crystal & symmetry & case & method & remark & result & measured \\
\hline
trigonal ZrTi$_2$Se$_2$Te$_4$ & P3m1, #156 & - & r2SCAN+rVV10 & - & a 3.723 Å; cell parameter along the c axis 20.81 Å; density ρ 5.686 g/cm³; mean distance to the closest neighbouring atom 2.766 Å; d$_{min}$(Ti–first shell) 2.640 Å; longest Ti–X distance (X = first-shell neighbor) 2.786 Å & - \\
YPd2Al & P63/mmc & - & r2SCAN & - & a 4.348 Å; cell parameter along the c axis 9.142 Å; density ρ 7.293 g/cm³; mean distance to the closest neighbouring atom 2.698 Å; d$_{min}$(Pd–first shell) 2.609 Å; longest Pd–X distance (X = first-shell neighbor) 3.154 Å & a = 4.339, c = 9.105 Å (single crystal, single-crystal X-ray diffraction) \\
orthorhombic NiFe$_3$ & Cmmm, #65 & - & PBEsol & - & a 2.853 Å; unit cell dimension b 3.892 Å; cell parameter along the c axis 7.829 Å; density ρ 8.641 g/cm³; mean distance to the closest neighbouring atom 2.409 Å & - \\
trigonal CV$_2$ & P$\bar{3}$m1, #164 & uniaxial strain ε = -1.2% along [0001] & r2SCAN & - & a 2.883 Å; cell parameter along the c axis 4.448 Å; density ρ 5.907 g/cm³; mean distance to the closest neighbouring atom 2.015 Å; d$_{min}$(C–first shell) 2.015 Å; longest C–X distance (X = first-shell neighbor) 2.015 Å & unstrained CV2 (Mo2C type, P-3m1): a = 2.9, c = 4.587 Å, density 5.75 g/cm³ (x-ray) \\
Co5Al & P-62m & at 8 GPa & PBEsol & - & a 4.245 Å; cell parameter along the c axis 3.975 Å; density ρ 8.609 g/cm³; mean distance to the closest neighbouring atom 2.433 Å; d$_{min}$(Al–first shell) 2.451 Å; longest Al–X distance (X = first-shell neighbor) 2.456 Å & - \\
Ca₂CoCuO₄ & Cmmm & - & r2SCAN & doubtful & a 6.421 Å; unit cell dimension b 9.434 Å; cell parameter along the c axis 3.141 Å; density ρ 4.654 g/cm³; mean distance to the closest neighbouring atom 2.059 Å & - \\
orthorhombic CdErCsTe$_3$ & Cmcm, #63 & uniaxial strain ε = +1.5% along [001] & PBEsol & - & a 4.389 Å; unit cell dimension b 16.89 Å; cell parameter along the c axis 11.75 Å; density ρ 6.063 g/cm³; mean distance to the closest neighbouring atom 3.011 Å; d$_{min}$(Cd–first shell) 2.782 Å & CdErCsTe3 (Cmcm): a = 4.463, b = 16.812, c = 11.706 Å (293 K, diffraction, on the paper's own axes); unstrained CdErCsTe3 (orthorhombic, Cmcm): density 6.016 g/cm³ (calculated from X-ray cell) \\
PdO2F5 & P1 & -1.2% uniaxial strain along [001] & r2SCAN+D3(BJ) & - & a 3.981 Å; unit cell dimension b 4.789 Å; cell parameter along the c axis 6.108 Å; density ρ 3.971 g/cm³; mean distance to the closest neighbouring atom 1.730 Å; d$_{min}$(F–first shell) 1.897 Å & - \\
β-digallium triselenide & Cc, #9 & uniaxial strain ε = -2% along [001] & r2SCAN & - & a 6.690 Å; unit cell dimension b 11.91 Å; cell parameter along the c axis 6.557 Å; density ρ 5.020 g/cm³; mean distance to the closest neighbouring atom 2.380 Å; d$_{min}$(Se–first shell) 2.336 Å & Ga2Se3 (Cc): a = 6.661, b = 11.652, c = 6.649 Å (X-ray powder diffraction, on the paper's own axes) \\
tetragonal MnLaGe & P4/nmm, #129 & - & PBEsol & - & a 4.065 Å; cell parameter along the c axis 7.411 Å; density ρ 7.227 g/cm³; mean distance to the closest neighbouring atom 2.660 Å; d$_{min}$(Mn–first shell) 2.468 Å; longest Mn–X distance (X = first-shell neighbor) 2.468 Å & a = 4.254 Å \\
triclinic Y$_2$SrBaO$_5$ & P$\bar{1}$, #2 & +1.5% biaxial strain parallel to (001) & r2SCAN & - & a 6.568 Å; unit cell dimension b 6.622 Å; cell parameter along the c axis 8.154 Å; density ρ 5.254 g/cm³; mean distance to the closest neighbouring atom 2.328 Å; d$_{min}$(Y–first shell) 2.204 Å & - \\
orthorhombic RuIr$_3$O$_8$ & Immm, #71 & uniaxial strain ε = +3% along [100] & r2SCAN & - & a 6.486 Å; unit cell dimension b 6.286 Å; cell parameter along the c axis 6.283 Å; density ρ 10.45 g/cm³; mean distance to the closest neighbouring atom 1.951 Å; d$_{min}$(Ru–first shell) 1.945 Å & - \\